CH5NSe2 (Pc) (at 4 GPa) was studied in AM05, where its calculated Eg^dir equals 0.803 eV. Within r2SCAN0, GaIn5As3Sb3 (Pmm2) (+1.2% uniaxial strain along [100]) (remark: doubtful: the run may have ended in a false, metastable or unconverged electronic or spin state) is found to have a calculated Eg^dir of 0.262 eV. Within GGA-PBEsol, YCoZn4 (F-43m) (at 10 GPa) is found to have a calculated Eg^dir of 0.842 eV. SbGaO3 (Pnma) was studied in sX-LDA, where its calculated Eg^dir equals 3.172 eV and its 50th-percentile optical transition energy equals 7.195 eV. Within TM, W2SO5 (P4mm) (+2.4% shear strain between [001] and [110]) (remark: doubtful: it relaxed to a cell whose proportions differ from the given one's by over 8%) is found to have a calculated Eg^dir of 0.833 eV. Within HSE06 hybrid DFT, GeZnSi2O6 (P3m1) is found to have a calculated Eg^dir of 2.335 eV. Within HSE06 hybrid DFT, Ba2WO5 (Pnma) (+2.25% shear deformation between [001] and [100]) is found to have a calculated Eg^dir of 4.343 eV, an E_strained − E_unstrained of 1.180 meV/atom and a shear stress of 1.095 GPa. Experimentally, unstrained Ba2WO5 (Pnma) has a band gap of 3.9 eV (powder, UV-vis diffuse reflectance). Within M06-SX, PbSn2Mg2Te5 (I4mm) (uniaxial [110] strain of +1%) is found to have a calculated Eg^dir of 1.011 eV. RbAg2PS4 (I-42m) (in the unit cell of KAg2PS4) was studied in GGA-PBEsol, where its calculated Eg^dir equals 1.666 eV. CdSnGeO5 (C2/c) was studied in HSE06 hybrid DFT, where its calculated Eg^dir equals 3.440 eV. Within rev-vdW-DF2, CdI2-type zirconium diselenide is found to have a calculated Eg^dir of 1.000 eV. When it is measured, the smallest direct gap is 1.61 eV. Within HSE06 hybrid DFT, Hf3O5 (C2/c) (remark: doubtful) is found to have a calculated Eg^dir of 0.344 eV. LT-TiPtGe (+3.6% shear deformation between [001] and [110]) was studied in SCAN+rVV10, where its calculated Eg^dir equals 1.959 eV. Within HSE06 hybrid DFT, Ag2SiS3 (P21/c) (uniaxial [010] strain of +3%) is found to have a calculated Eg^dir of 2.691 eV. Na2Ge4O9 (Pca21) was studied in GGA-PBEsol, where its calculated Eg^dir equals 2.589 eV. Within B1WC, MgPbSe2 (C2/m) is found to have a calculated Eg^dir of 2.135 eV. TaMoReSe6 (Cm) (+2.25% shear strain between [001] and [010]) was studied in rev-vdW-DF2, where its calculated Eg^dir equals 0.946 eV. Within HSE06 hybrid DFT, MgCdHg2Se4 (P-1) (-2.4% biaxial strain in the (010) plane) is found to have a calculated Eg^dir of 2.109 eV. CuAg3Si2Se6 (P1) (at 6 GPa) was studied in sX-LDA, where its calculated Eg^dir equals 1.285 eV. CdZnSe2 (P3m1) (on the lattice of CdZnS2) was studied in GGA-PBEsol, where its calculated Eg^dir equals 0.962 eV. Experimentally, unstrained CdZnSe2 (alloy, F-43m) has a band gap of 2.1 eV (experimental value quoted from Adachi's 2009 compilation). Hg3Mg5S7Se (P3m1) was studied in GGA-PBEsol, where its calculated Eg^dir equals 0.613 eV. Within DD-RSH-CAM, Li4ZrS4 (I-42m) is found to have a calculated Eg^dir of 5.220 eV. Within GW (G0W0@PBE), Cd4SSe3 (Pmm2) (in the unit cell of Hg4SSe3) is found to have a calculated Eg^dir of 1.220 eV. Within HSE12, C2H3As (Cmc21) is found to have a calculated Eg^dir of 4.380 eV.